Computed values

Na2CdO2 (space group Pccn) was studied in r2SCAN, where its volumetric mass density equals 4.17 g/cc, its energy relative to competing phases equals 42 meV atom⁻¹ and its cohesive energy (E_coh) equals 3.09 eV atom⁻¹.
Within r2SCAN, BiCrO3 (space group C2/c) is found to have a maximum local magnetic moment of 2.39 Bohr magnetons, a magnetisation μ_0M of 0.00 T and a FM stabilisation energy against the most favourable competing order of -32 meV per magnetic atom. Measurements on it find an ordered moment of 2.55 μB (monoclinic distorted perovskite, powder, for Cr, neutron diffraction) and a saturation moment per atom of 0.01 μB (in a saturating field, approximate weak net moment of antiferromagnet, below 120 K).
BeP2O4F4 (space group I-42d) was studied in r²SCAN+rVV10, where its volume per atom equals 25 A^3/atom.
U5CN3 (space group R3m) was studied in r2SCAN (remark: the crystal is unstable), where its energy released upon reaction with solid Fe equals 0.20 eV atom⁻¹.